When RhPt4Al5 in P4/m, No. 83 is calculated with r2SCAN, the D_calc is 11.90 g cm⁻³, the mean NN distance is 2.596 angstrom, the lattice constant a is 6.825 angstrom, the unit-cell parameter c is 3.050 angstrom and the mean distance d_avg of the 14 nearest atoms from the Rh site is 2.791 angstrom.

We ran HSE06 on GaAlPSb in P3m1, No. 156 and found that its average electron effective mass is 0.19 m0.

When Li2O in Fm-3m, No. 225 (shear strain of +6.75% between the [001] and [110] directions) is calculated with r2SCAN, the lowest Γ-point phonon frequency excluding acoustic modes (imaginary reported as negative) is 402.4 1/cm, the direction-averaged optical dielectric constant is 2.740 and the direction-averaged n(0) is 1.655. In the lab, unstrained Li2O (Fm-3m) shows an electronic permittivity of 2.68 (infrared reflectivity). In the lab, unstrained Li2O (cubic, Fm-3m) shows a refractive index of 1.644 (at 589 nm, 298 K).

We ran SG4 on CaPdRhP2 in I-4m2, No. 119 (cell parameters taken from CaPdNiP2) and found that its density of states N(E) averaged over approximately EF ± 0.2 eV is 0.470 states/eV per atom.

When Ba2SrCu3O6 in C2/m, No. 12 (ε_biax = +2.4% in the (100) plane) is calculated with r2SCAN, the largest O–ligand distance in the first coordination shell is 2.011 angstrom and the lattice strain perpendicular to the (100) planes is -1.679 %.

When rock-salt ScSe in Fm-3m (-0.75% biaxial strain in the (110) plane) is calculated with LDA, the density of states N(E) averaged over approximately EF ± 0.2 eV is 0.552 states/eV per atom, the average vF is 6.992 10⁵ m/s, the E_strain is 1.166 meV/atom and the average in-plane stress (σxx + σyy)/2 (tensile > 0) is -1.366 GPa.

We ran MS-PBEl on Pd2AlGa in P4/mmm, No. 123 and found that its density of states N(E) averaged over approximately EF ± 0.4 eV is 0.318 states/eV per atom.

When TiFeNiSi2 in I-4m2, No. 119 is calculated with HSE06, the calculated bandgap energy is 0.00 eV.